Computed values

Formula & Space group & System & Method & Remark & Result & lab value \\
\hline
trigonal Ag4 Li2 O3 & P3̄m1, #164 & - & PBE+D3(BJ) & - & density of states within about 0.2 eV of the Fermi level 0.476 states/eV per atom & - \\
hexagonal Sn1 Ti2 & P6₃/mmc, #194 & P = 10 GPa & DFT-PBEsol & doubtful & density of states within about 0.2 eV of the Fermi level 0.475 states/eV per atom & - \\
orthorhombic Cd2 Co3 N2 Ni3 & Pmmm, #47 & uniaxial strain ∥ [100]: +3% & DFT-r2SCAN & - & density of states within about 0.2 eV of the Fermi level 0.478 states/eV per atom; spin polarisation near the Fermi level -55.43 %; largest spin moment on one atom 1.396 μB & - \\
AlW3 & R-3m & - & optB88-vdW & - & density of states within about 0.2 eV of the Fermi level 0.658 states/eV per atom; mean Fermi velocity 4.695 10⁵ m/s & - \\
orthorhombic iron platinum & Imm2, #44 & - & DFT-PBEsol & - & density of states within about 0.2 eV of the Fermi level 0.802 states/eV per atom; spin polarisation near the Fermi level -35.37 %; largest spin moment on one atom 2.972 μB & FePt (CuAuI type, P4/mmm): ordered moment 2.8 μB (for Fe, 300 K, atomically ordered) \\
rhombohedral C1 Cr1 N1 Ti1 & R3m, #160 & - & DFT-r2SCAN & not the ground state & density of states within about 0.2 eV of the Fermi level 0.360 states/eV per atom; mean Fermi velocity 3.718 10⁵ m/s; spin polarisation near the Fermi level 51.72 %; largest spin moment on one atom 2.209 μB & - \\
PtNi3GeSi3 & Pm & - & WC & - & density of states within about 0.2 eV of the Fermi level 0.286 states/eV per atom & - \\
Mo1 S4 Sn1 & - & two-dimensional crystal & DFT-r2SCAN & - & density of states within about 0.2 eV of the Fermi level 0.357 states/eV per atom & - \\
tetragonal C1 N1 Nb2 & P4/mmm, #123 & uniaxial strain ∥ [100]: +4.5% & DFT (LDA) & - & density of states within about 0.2 eV of the Fermi level 0.463 states/eV per atom; mean Fermi velocity 7.574 10⁵ m/s & - \\
rhombohedral C2 Ti1 W1 & R3̄m, #166 & - & vdW-DF-C09 & - & density of states within about 0.2 eV of the Fermi level 0.310 states/eV per atom; mean Fermi velocity 6.019 10⁵ m/s & - \\
tetragonal Al1 Cu1 La2 & P4/mmm, #123 & uniaxial strain ∥ [001]: -1% & vdW-DF-cx & - & density of states within about 0.2 eV of the Fermi level 0.881 states/eV per atom; mean Fermi velocity 3.220 10⁵ m/s; energy relative to the unstrained cell 0.350 meV/atom; uniaxial stress, positive in tension -0.412 GPa & - \\
TaMoS4 & P-6m2 & +1.5% biaxial strain in the (0001) plane & PBE+D3(BJ) & - & density of states within about 0.2 eV of the Fermi level 0.396 states/eV per atom; energy relative to the unstrained cell 6.326 meV/atom; mean in-plane stress, positive in tension 3.880 GPa & - \\
L10 FePd & P4/mmm & - & BLYP & - & density of states within about 0.2 eV of the Fermi level 0.643 states/eV per atom; mean Fermi velocity 4.781 10⁵ m/s; spin polarisation near the Fermi level -59.72 %; largest spin moment on one atom 2.922 μB & ordered moment 3.01 μB (for Fe, extrapolated from room temperature to 0 K, by neutron diffraction) \\
hexagonal C2 Cr1 Ta1 & P6̄m2, #187 & P = 5 GPa & RPBE+SOC & - & density of states within about 0.2 eV of the Fermi level 0.650 states/eV per atom; mean Fermi velocity 3.578 10⁵ m/s & - \\
fcc molybdenum & - & - & DFT-PBE & - & density of states within about 0.2 eV of the Fermi level 1.207 states/eV per atom; mean Fermi velocity 5.608 10⁵ m/s & - \\
monoclinic Hf1 N4 Nb2 Zr1 & P2/m, #10 & keeping the HfTiNb₂N₄ lattice & DFT-PBEsol & - & density of states within about 0.2 eV of the Fermi level 0.328 states/eV per atom & - \\
Fe3CoNi2 & P4/mmm & +2% biaxial strain in the (001) plane, other dimensions held & DFT-PBE & - & density of states within about 0.2 eV of the Fermi level 0.894 states/eV per atom; spin polarisation near the Fermi level -63.96 %; largest spin moment on one atom 2.733 μB; mean in-plane stress, positive in tension 6.685 GPa & - \\
Y2Ti2O3S3 & P-4m2 & - & DFT-PBEsol & - & density of states within about 0.2 eV of the Fermi level 0.559 states/eV per atom; spin polarisation near the Fermi level -9.37 %; largest spin moment on one atom 0.202 μB & - \\
NiAs-type molybdenum mononitride & - & uniaxial strain ∥ [0001]: +2.4% & DFT (LDA) & - & density of states within about 0.2 eV of the Fermi level 0.483 states/eV per atom; mean Fermi velocity 6.875 10⁵ m/s; energy relative to the unstrained cell 11.50 meV/atom; uniaxial stress, positive in tension 15.75 GPa & - \\
rhombohedral Mo1 N2 Zr1 & R3̄m, #166 & under biaxial strain of -1.5% in the (101̄0) plane & DFT-PBE & - & density of states within about 0.2 eV of the Fermi level 0.567 states/eV per atom; mean Fermi velocity 4.327 10⁵ m/s; mean in-plane stress, positive in tension -5.167 GPa & - \\
hexagonal tricopper germanide & P6̄m2, #187 & - & DFT-PBEsol & - & density of states within about 0.2 eV of the Fermi level 0.312 states/eV per atom & - \\
VNbC2 & P-6m2 & -3% biaxial strain in the (0001) plane, other dimensions held & DFT (LDA) & - & density of states within about 0.2 eV of the Fermi level 0.505 states/eV per atom; mean Fermi velocity 4.078 10⁵ m/s & - \\
tetragonal Al1 La2 O6 Ru1 & P4/mmm, #123 & P = 3 GPa & DFT-r2SCAN & - & density of states within about 0.2 eV of the Fermi level 0.164 states/eV per atom; spin polarisation near the Fermi level -86.02 %; largest spin moment on one atom 0.760 μB & - \\
hexagonal I2 P2 Sb1 Ta1 & P6̄m2, #187 & - & LDA (VWN) & - & density of states within about 0.2 eV of the Fermi level 0.455 states/eV per atom & - \\